At the r2SCAN-L level, cadmium silicon phosphide (CdSiP2) in I-42d shows a length of lattice vector a of 5.709 Å and a c-axis lattice parameter of 10.443 Å. In experiments on CdSiP2 (I-42d), a = 5.678, c = 10.423 Å (tetragonal).

At the rVV10 level, hcp technetium in P6_3/mmc shows a compressional wave velocity vp of 6.48 km/s, a transverse elastic wave velocity of 3.45 km/s and a ΘD of 466 K. Experimentally, it has a longitudinal speed of sound of 6220 m/s (hcp, polycrystal, 298 K), a transverse speed of sound of 3270 m/s, or 3.27 km/s (hcp, polycrystal, 298 K) and a Debye temperature of 411 K (A3).

According to QSGW, RbPb2Br5 in I4/mcm (on the r2SCAN+rVV10 structure) has a calculated direct band gap of 5.80 eV. As measured, it has an optical gap of 3.36 eV (tetragonal (NH4)Pb2Br5 type, powder, 300 K, diffuse reflectance UV-Vis).

According to r²SCAN, trinickel silicide (Ni3Si) in Pm-3m has a mean atomic volume of 10.4 Å³ per atom.